compound & space group & system & experiment & functional & remark & result \\
\hline
ScGa$_4$AlSb$_6$ & P3m1, no. 156 & - & - & PBEsol & - & lowest zone-centre optic mode frequency (negative when imaginary) 10.07 1/cm \\
LaAuSi & Pmmm, no. 47 & - & - & OFR2 & - & D(E) averaged from about 0.2 eV below to about 0.2 eV above E$_F$ 0.467 states/eV per atom \\
Ti$_3$Ru & P4/mmm, no. 123 & - & - & PBEsol & - & V/N 15.3 Å³/atom \\
Co$_2$Cu$_2$Al & I4/mmm, no. 139 & - & - & LDA & - & net magnetic moment μ 0.21 μ_B/atom \\
MgCd$_2$BeSSe$_3$ & Pm, no. 6 & - & - & PBEsol & - & electron effective mass m* 0.14 m0 \\
Hf2CSn MAX phase & P63/mmc & +6.75% shear strain between [1-100] and [0001] & - & PBEsol & without LO-TO splitting & highest optical phonon frequency at Γ 624 1/cm \\
In$_6$WO$_{12}$ & R$\bar{3}$, no. 148 & +3% biaxial strain in the (0001) plane, other dimensions held & - & OFR2 & - & calculated VBM–CBM gap 1.59 eV \\
ZnLu2O4 & Fd-3m & - & - & r2SCAN & - & density 8.479 g cm⁻³; mean NN distance 2.108 Å; lattice parameter along the a axis 9.089 Å; average of the 4 shortest interatomic distances from the Zn site 2.064 Å \\
Zn$_4$S$_2$SeTe & P$\bar{4}$m2, no. 115 & - & - & DD-r2SCANH+SOC & - & calculated VBM–CBM gap 2.32 eV \\
WAlSe$_4$ & Cmmm, no. 65 & - & - & vdW-DF-cx & - & D(E) averaged from about 0.2 eV below to about 0.2 eV above E$_F$ 0.707 states/eV per atom \\
CaZnGa & P6$_3$/mmc, no. 194 & - & - & LDA & - & V/N 19.4 Å³/atom \\
YTa2Ru3 & P4/mmm & - & - & PBEsol+SOC & - & D(E) averaged from about 0.2 eV below to about 0.2 eV above E$_F$ 0.740 states/eV per atom \\
Pb$_3$Cd$_2$S$_5$ & R$\bar{3}$m, no. 166 & - & - & rev-vdW-DF2 & doubtful: it includes the strain energy of another functional's geometry & enthalpy of formation -0.65 eV atom⁻¹ \\
SrHN & Cmcm, no. 63 & - & - & HSE06 & - & calculated VBM–CBM gap 2.44 eV \\
dicalcium pyrophosphate & C2/m, no. 12 & - & - & PBEsol & without LO-TO splitting & highest optical phonon frequency at Γ 1079 1/cm \\
AgSn$_2$ & Fm$\bar{3}$m, no. 225 & +1.6% biaxial strain in the (111) plane, other dimensions held & - & r2SCAN & doubtful & D(E) averaged from about 0.2 eV below to about 0.2 eV above E$_F$ 0.512 states/eV per atom; average v$_F$ 10.66 10⁵ m/s \\
Sc3Ni2Zn & P4/mmm & - & - & AM05 & - & V/N 16.2 Å³/atom \\
orthorhombic germanium(II) selenide & - & +1% uniaxial strain along [010] & GeSe (orthorhombic Pnma): a = 10.828, b = 3.834, c = 4.382 Å (300 K, Pnma setting, powder XRD, on the paper's own axes); unstrained GeSe (orthorhombic, Pnma): density 5.6 g/cm³ (298 K) & r2SCAN+rVV10 & - & lattice parameter along the a axis 11.01 Å; lattice parameter b 3.841 Å; c-axis length 4.495 Å; density 5.296 g cm⁻³; mean NN distance 2.551 Å; shortest Se–neighbor distance in the first coordination shell 2.551 Å \\
NiAu$_2$Ga & Pmmm, no. 47 & - & - & HSE06 & without LO-TO splitting & highest optical phonon frequency at Γ 191 1/cm \\
CaTlO$_6$Br & P312, no. 149 & - & - & MACE-MPA-0 (machine-learned potential) & - & K$_0$ 58 GPa \\
CaTaVO$_6$ & Cm, no. 8 & - & - & HSE06 & - & calculated VBM–CBM gap 4.02 eV \\
HfZr$_4$Au & P4/mmm, no. 123 & - & - & r2SCAN & - & V/N 22.0 Å³/atom \\
WMoO4 & Imm2 & - & - & PBEsol & - & D(E) averaged from about 0.2 eV below to about 0.2 eV above E$_F$ 0.466 states/eV per atom \\
TiTa2Nb3N6 & P3m1 & - & - & PBEsol & - & K$_0$ 333 GPa \\
ScPt2Cu & I4/mmm & - & - & SevenNet-0 (machine-learned potential) & - & K$_0$ 171 GPa \\
TaNb$_2$Au$_3$ & P4/mmm, no. 123 & - & - & PBEsol+DMFT & - & largest paramagnetic-state d-shell local moment at long times 0.152 μB; largest unscreened (instantaneous) d-shell local moment 1.758 μB; QP mass enhancement 1.091 \\
AgZn$_2$GaO$_4$ & I$\bar{4}$2m, no. 121 & - & - & SevenNet-0 (machine-learned potential) & - & K$_0$ 118 GPa \\
CsRbPdH$_2$ & R3m, no. 160 & - & - & PBEsol & - & hole eff. mass (directional harmonic avg.) 3.295 m0; Hill-averaged shear modulus G$_H$ 4.39 GPa; E$_{VRH}$ 11.80 GPa; elastic constant C$_{11}$ 18.89 GPa; elastic constant C$_{12}$ 11.79 GPa \\
Al$_6$P$_2$AsSb$_3$ & P3m1, no. 156 & - & - & PBEsol & - & Debye temperature from elastic constants 341.1 K \\
CsInCl$_2$ & R$\bar{3}$m, no. 166 & - & - & LDA & - & elastic constant C$_{33}$ 23.89 GPa; elastic constant C$_{44}$ 15.32 GPa; ν (Hill average) 0.352; longitudinal sound velocity v$_l$ (polycrystalline) 2.930 km s⁻¹; transverse sound velocity v$_t$ of the polycrystalline aggregate 1.399 km s⁻¹; Debye temperature from elastic constants 144.9 K \\
PtAgZn$_2$ & Fm$\bar{3}$m, no. 225 & - & - & revTPSS & - & V/N 14.3 Å³/atom \\
Pb$_2$SnS$_2$Te & P$\bar{3}$m1, no. 164 & -1.2% uniaxial strain along [0001] & - & PBEsol & - & energy difference ΔE with respect to the unstrained lattice 0.594 meV per atom; uniaxial stress (tension positive) -0.541 GPa \\